Calculated properties

NiCoTe2 (space group P-3m1)
functional: DFT-PBE
theoretical density: 8.55 g/cc
energy relative to competing phases: 76 meV atom⁻¹
E_coh: 3.76 eV per atom
DOS at E_F: 0.81 per eV per atom

YFe2Co (space group R-3m)
functional: DFT-r2SCAN
enthalpy of formation: -0.07 eV per atom

TlBaI3 (space group R-3)
functional: HSEsol
volume per atom: 50.0 Å³/atom

ZrTiSb (space group I4/mmm)
functional: DFT-PBE
shear modulus: 48 GPa
modulus of elasticity: 125 GPa

triclinic CuWO4
functional: DFT-PBEsol
volume per atom: 11.1 Å³/atom
measured: volume 11.10 Å³/atom (diffraction)

Ba3CaMn3O9 (space group P-6m2)
functional: r²SCAN+U
magnetization M: 0.00 μB per atom

perovskite LuGaO3
functional: DD-r²SCANH with spin-orbit coupling
calculated energy band gap: 6.85 eV

TiBr3 (space group P63/mcm)
functional: r²SCAN+rVV10
calculated minimum vertical gap between the valence and conduction bands: 0.38 eV

AlI2Br (space group C2/m)
functional: r²SCAN+D4
lattice energy: 84.3 kJ mol⁻¹

BeScAlS4 (space group Pnma)
functional: r²SCANh
theoretical density: 2.47 g/cc

Ti3Fe2Co2Sn (space group R-3m)
functional: DFT-PBEsol
magnetization M: 0.24 μB per atom

ZnNi2TeO6 (space group R3)
functional: DFT-r2SCAN
volume per atom: 10.5 Å³/atom